rock-salt TiN (space group Fm-3m), Bi substituting for Ti, 1 in 16 by DFT (PBE) → a 4.318 Å, average bond length at the dopant site (6 nearest neighbors) 2.291 Å, relative change in volume per atom 5.053 %
thallium gallium disulfide (TlGaS2) (space group P3m1) by PBE+D3(BJ) → a 3.767 Å, cell parameter along the c axis 15.66 Å, density 5.835 g/cm3, average nearest-neighbor distance ⟨d_NN⟩ 2.481 Å, average spacing between neighboring layers 7.831 Å [lab value: TlGaS2 (C2/c): density = 5.72 g/cm³ (single crystal, 293 K)]
PbSi5C6 (space group Cm) by DFT (PBEsol) → a 16.60 Å, b 3.179 Å, cell parameter along the c axis 5.523 Å
trigonal tellurium (space group P3121), Sb at a substitutional site, 3.7% Sb by DFT (PBEsol) → a 4.342 Å, cell parameter along the c axis 5.862 Å, average bond length at the dopant site (2 nearest neighbors) 2.916 Å, relative change in volume per atom -0.375 %
Tb3Al (space group Pm-3m) by DFT (PBE) → a 4.740 Å, density 7.857 g/cm3, average nearest-neighbor distance ⟨d_NN⟩ 3.351 Å, minimum atomic pair distance r_min 3.351 Å
BaCaW2O8 (space group I-4) by DFT (PBEsol) → a 5.442 Å, cell parameter along the c axis 11.89 Å, density 6.349 g/cm3, average nearest-neighbor distance ⟨d_NN⟩ 1.918 Å, average distance from W to its 4 nearest neighbors 1.787 Å
rock-salt zinc oxide, Cr substitutional on Zn, 1 in 16 by DFT (PBE) → a 4.352 Å, average bond length at the dopant site (6 nearest neighbors) 2.054 Å, relative change in volume per atom 0.995 %
NiFeSr2O6 (space group P4/mmm) by DFT (PBE) → a 3.850 Å, cell parameter along the c axis 7.642 Å, density 5.654 g/cm3, average nearest-neighbor distance ⟨d_NN⟩ 2.061 Å, average distance from Ni to its 6 nearest neighbors 1.933 Å
ZnWO4 (space group P2/c) by DFT (PBEsol) → a 4.664 Å, b 5.710 Å, cell parameter along the c axis 4.910 Å [lab value: a = 4.68, b = 5.712, c = 4.933 Å (wolframite, powder x-ray diffraction, on the paper's own axes)]
Ni5PdCoMn (space group P4/mmm) by DFT (PBEsol) → a 3.570 Å, cell parameter along the c axis 7.072 Å, density 9.467 g/cm3, average nearest-neighbor distance ⟨d_NN⟩ 2.455 Å, average distance from Co to its 12 nearest neighbors 2.463 Å
Ga4N3P (space group P3m1) by DFT (PBE) → a 3.370 Å, cell parameter along the c axis 11.21 Å
Pb5Zn3O8 (space group P4mm), Ga substitutional on Pb (site 1 of 5), 1 in 10 by PBE+D3(BJ) → a 4.000 Å, cell parameter along the c axis 17.81 Å, average bond length at the dopant site (4 nearest neighbors) 2.010 Å, relative change in volume per atom -2.435 %
Cd3Ca (space group Pm-3m) by r2SCAN meta-GGA → a 4.614 Å
Ru6MoW (space group P-6m2) by DFT (PBEsol) → a 5.440 Å, cell parameter along the c axis 4.318 Å
Cd2MgS2Se (space group Cm), Br substitutional on S (next to 3 Cd and 1 Mg), under -2.4% of biaxial strain in the (11-20) plane (on the ordered crystal's own axes), 1 in 8 by DFT (PBEsol) → a 7.006 Å, b 4.356 Å, cell parameter along the c axis 9.888 Å, average bond length at the dopant site (4 nearest neighbors) 2.762 Å, relative change in volume per atom 2.519 %
Nb3CP2 (space group R32) by DFT (PBEsol) → a 5.611 Å, cell parameter along the c axis 9.406 Å